Computed values

* ordered Cd0.25Hg0.25Zn0.5Te [R3m], +0.75% biaxial strain in the (0001) plane: PBEsol computed bandgap 0.21 eV
* Cu2GePbS4 [I-4], -1.2% biaxial strain in the (001) plane: r²SCAN electron effective mass m* 0.48 m_0
* HfN2W [P-6m2], at 4 GPa: LDA density of states within about 0.2 eV of the Fermi energy 0.251 states/eV per atom, average Fermi velocity 2.882 10⁵ m/s
* NaLiCl2 [P4/mmm], -1.5% biaxial strain in the (001) plane: PBE mean atomic volume 19.9 Å3/atom
* BaGaGeH [P3m1], +4.5% biaxial strain in the (11-20) plane: PBE cell parameter a 4.505 Å, lattice constant c 5.465 Å, mass per unit volume 5.011 g/cm3, strain component in the direction normal to (11-20) -1.695 % [lab value: unstrained BaGaGeH (P3m1): a = 4.334, c = 5.189 Å (diffraction)]
* Mn4N [Pm-3m], +1.2% biaxial strain in the (111) plane: PBE (remark: doubtful) N(EF) 1.075 states/eV per atom, spin polarization near EF 62.14 %, largest atomic spin magnetic moment 3.180 μ_B [lab value: unstrained Mn4N (Pm-3m): ordered moment = 4 μB (for Mn, corner site)]
* ordered Sb2Se1.5Te1.5, free-standing 2D crystal, +3% biaxial strain in its plane: LDA (remark: doubtful: the gap is so narrow that the bands may be crossed or inverted) computed Eg^dir 0.516 eV
* C2HfW [Pmm2]: revTPSS mean atomic volume 11.5 Å3/atom
* BeAl [P-6m2]: revPBE density of states within about 0.2 eV of the Fermi energy 0.395 states/eV per atom, average Fermi velocity 11.50 10⁵ m/s
* NbO6Pb2Zr [R3m]: SevenNet-l3i5 (machine-learned potential) B0 124 GPa
* Cl3CoCs [P63/mmc], spins alternating (0001) planes: r2SCAN+rVV10 density of states within about 0.2 eV of the Fermi energy 1.086 states/eV per atom, largest atomic spin magnetic moment 2.583 μ_B [lab value: Cl3CoCs (P63/mmc): ordered moment = 3.11 μB (single crystal, for Co, neutron diffraction)]
* Ti3Nb3Al2C4 [P3m1]: r²SCAN formation enthalpy -0.81 eV atom⁻¹
* Bi4CdInSr2 [I-4m2]: PET-OMAD-S (machine-learned potential) mean atomic volume 29.8 Å3/atom
* Ca2Fe3O5 [C2/m]: PBE+U cell parameter a 5.126 Å, cell parameter along the b axis 19.23 Å, lattice constant c 3.199 Å, interaxial angle β in the conventional cell 128.2 °
* CNiO3 [R-3c], spins alternating (10-10) planes: PBE mean atomic volume 9.2 Å3/atom [lab value: CNiO3 (R-3c): volume = 9.05 Å³/atom (diffraction)]
* LuYZrTa [Pmm2]: PBEsol density of states within about 0.2 eV of the Fermi energy 0.977 states/eV per atom, average Fermi velocity 2.542 10⁵ m/s